Simulation summary

Ir3Nb (space group Pm-3m, #221) by PBEsol -> C44 270.1 GPa, ħω_p (directional average) 5.523 eV, (ρλ)_avg over directions 12.26 10⁻¹⁶ Ω m², νH 0.238, polycrystalline P-wave velocity 5.825 km s⁻¹, isotropic aggregate VS 3.417 km s⁻¹
InYN2 (space group P4/mmm, #123) by RPBE -> C44 102.5 GPa
rock-salt ZrS by PBEsol -> C44 30.61 GPa, νH 0.316, polycrystalline P-wave velocity 6.274 km s⁻¹, isotropic aggregate VS 3.257 km s⁻¹, Debye temperature (elastic) 420.7 K
Ni6SiGe2 (space group P-6, #174) by PET-OMat-S (machine-learned potential) -> C44 92.49 GPa
AlCrTi4N2 (space group P-6m2, #187) by MACE-MPA-0 (machine-learned potential) -> C44 90.04 GPa, νH 0.250, polycrystalline P-wave velocity 7.575 km s⁻¹, isotropic aggregate VS 4.375 km s⁻¹, Debye temperature (elastic) 617.4 K
Cd4MgS4Se (space group R3m, #160) by PET-OMat-S (machine-learned potential) -> C44 14.98 GPa, νH 0.350, polycrystalline P-wave velocity 4.151 km s⁻¹, isotropic aggregate VS 1.995 km s⁻¹, Debye temperature (elastic) 224.6 K
PbSi5 (space group P3m1, #156) by PET-OMat-S (machine-learned potential) -> C44 29.57 GPa, νH 0.272, polycrystalline P-wave velocity 5.257 km s⁻¹, isotropic aggregate VS 2.942 km s⁻¹, Debye temperature (elastic) 341.1 K
InGa3Se4 (space group P3m1) by PET-MAD-S 1.6+D3(BJ) (machine-learned potential) -> C44 9.47 GPa, νH 0.257
BiSbSe3 (space group R3m, #160) by PBE+D3 -> C44 22.81 GPa
WSiC2 (space group P3m1, #156) by PET-MAD-S 1.6 (machine-learned potential) -> C44 43.10 GPa
AlGaP2 (space group P3m1, #156) by GFN1-xTB (tight binding) -> C44 30.40 GPa
Ni2RuSi6 (space group I4/mmm, #139) by SevenNet-l3i5 (machine-learned potential) -> C44 43.95 GPa, νH 0.427, polycrystalline P-wave velocity 6.353 km s⁻¹, isotropic aggregate VS 2.263 km s⁻¹, Debye temperature (elastic) 318.3 K
cubic Sn3Y by PBE -> C44 26.49 GPa, νH 0.370, polycrystalline P-wave velocity 3.351 km s⁻¹, isotropic aggregate VS 1.521 km s⁻¹, Debye temperature (elastic) 171.5 K; vs expt.: Debye temperature 210 K (calorimetric)
rock-salt NiO by LDA (remark: doubtful) -> C44 40.09 GPa, νH 0.400, polycrystalline P-wave velocity 6.633 km s⁻¹, isotropic aggregate VS 2.706 km s⁻¹, Debye temperature (elastic) 450.6 K; vs expt.: C44 105 GPa (298 K, ultrasonic), Poisson's ratio 0.28 (single crystal, 298 K), longitudinal speed of sound 6.6 km/s (293 K), transverse speed of sound 3.68 km/s (293 K), Debye temperature 578 K (NaCl type, from elastic constants)
Ti3CaBa2O9 (space group P4/mmm, #123) by rigid-ion Morse (force field) -> C44 121.8 GPa
Nb3Cr3Si2 (space group R32, #155) by MACE-MPA-0 (machine-learned potential) -> C44 115.2 GPa